We ran rev-vdW-DF2 on orthorhombic C3Fe7 (space group Pnma) and found that its formation energy is 0.00 eV per atom. Measurements on Sc2O3 (Ia-3) find a bulk modulus of 198 GPa (single crystal, equation of state). We ran r²SCAN+rVV10 on cubic Sc2O3 (space group Ia-3) and found that its bulk modulus is 186 GPa. In the lab, Fe3Si (Fm-3m) shows a formation enthalpy of -93.8 kJ/mol (298 K). We ran OFR2 on Fe3Si (space group Fm-3m) and found that its formation energy is -0.29 eV per atom. In experiments on La3Te4 (I-43d), the Debye temperature is 205 K (calorimetric, low-temperature heat capacity). When La3Te4 (space group I-43d) is calculated with r²SCAN0, the Debye temperature is 166 K.